First-principles data

trigonal ordered NbSe$_{1.25}$Te$_{0.75}$ (space group No. 156) by PBE+D3(BJ) => volume 22.7 Å³ per atom
3R-InCuO$_{2}$ by SevenNet-0 (machine-learned potential) => volume 14.2 Å³ per atom [observed: volume 13.60 Å³/atom (diffraction)]
WS2 (space group P63/mmc) by PBE+D3(BJ) => volume 17.4 Å³ per atom [observed: volume 17.68 Å³/atom (diffraction)]
orthorhombic Mo$_{2}$WTaAs$_{4}$ (space group No. 25) by PBE => volume 16.7 Å³ per atom
Ni4GeSi (space group P-6m2), at 9 GPa by PBE => volume 11.0 Å³ per atom
CoAl (space group P213), +2.4% biaxial strain in the (111) plane by PBEsol => volume 12.1 Å³ per atom
tetragonal ZnO (space group No. 136) by PBEsol => volume 12.4 Å³ per atom [observed: ZnO (P63mc): volume 11.90 Å³/atom (293 K, diffraction)]
hexagonal CoTe (space group No. 194) by PBE => volume 17.8 Å³ per atom
W7Mo (space group C2/m) by EAM (force field) => volume 15.9 Å³ per atom
tetragonal Zr$_{2}$Pb$_{3}$S$_{7}$ (space group No. 139) by PET-OMat-S (machine-learned potential) => volume 25.6 Å³ per atom
forsterite (Mg$_{2}$SiO$_{4}$) (space group No. 62), at 3 GPa by rigid-ion Morse (force field) => volume 10.3 Å³ per atom [observed: Mg2SiO4 (Pnma) at ambient pressure: volume 10.37 Å³/atom (diffraction)]
monoclinic ordered SnS0.5Se0.5Te (space group C2/m) by PBE => volume 30.3 Å³ per atom
monoclinic Zn$_{4}$Cd$_{4}$STe$_{7}$ (space group No. 8), -2% biaxial strain in the (100) plane by MACE-MPA-0+D3(BJ) (machine-learned potential) => volume 29.9 Å³ per atom
SiGe (space group P63/mmc) by PBEsol => volume 17.6 Å³ per atom
monoclinic GeCdZn$_{4}$O$_{6}$ (space group No. 8) by PBE => volume 13.6 Å³ per atom
ZrVWC2 (space group R3m) by PET-OMAD-S (machine-learned potential) => volume 11.9 Å³ per atom
Zr2InS3 (space group P-3m1), +1.6% biaxial strain in the (10-10) plane by PBE => volume 22.6 Å³ per atom
tetragonal NbZrCN (space group No. 123), -0.5% biaxial strain in the (001) plane by PBE => volume 11.7 Å³ per atom
tetragonal SnS$_{2}$ (space group No. 122) by r2SCAN+D3(BJ) => volume 27.1 Å³ per atom
tetragonal Hf$_{2}$NS (space group No. 123) by PBE => volume 14.6 Å³ per atom
trigonal HfSiO$_{4}$ (space group No. 164) by LAK => volume 22.2 Å³ per atom [observed: HfSiO4 (I41/amd): volume 10.73 Å³/atom (diffraction)]
monoclinic NbTaLi$_{2}$O$_{6}$ (space group No. 5), +2% uniaxial strain along [010] by MACE-MPA-0+D3(BJ) (machine-learned potential) => volume 12.1 Å³ per atom
Si2GeSn (space group P-6m2), -1.2% biaxial strain in the (0001) plane by LDA => volume 22.9 Å³ per atom
LiZnAuSn (space group F-43m) by PBEsol => volume 17.2 Å³ per atom
rhombohedral Sb (space group No. 166), -1% biaxial strain in the (0001) plane by PBEsol => volume 29.6 Å³ per atom [observed: unstrained Sb (R-3m): volume 30.20 Å³/atom (diffraction)]
Ni5Pd3 (space group I4/mmm), +0.5% biaxial strain in the (001) plane by PBE => volume 12.8 Å³ per atom
In2NP (space group P3m1) by PBE+SOC => volume 21.4 Å³ per atom
orthorhombic Ru$_{2}$TiSr$_{3}$O$_{9}$ (space group No. 65) by SevenNet-0 (machine-learned potential) => volume 12.5 Å³ per atom
cubic Ba$_{3}$GeS$_{4}$ (space group No. 221) by MACE-MPA-0 (machine-learned potential) => volume 30.9 Å³ per atom
CuAu-ordered In$_{0.5}$Ga$_{0.5}$Sb by PBEsol => volume 31.6 Å³ per atom
SrMnSi2 (space group I4/mmm), at 8 GPa by PBE => volume 19.0 Å³ per atom
tetragonal ZnMgSSe (space group No. 123) by PBEsol => volume 17.9 Å³ per atom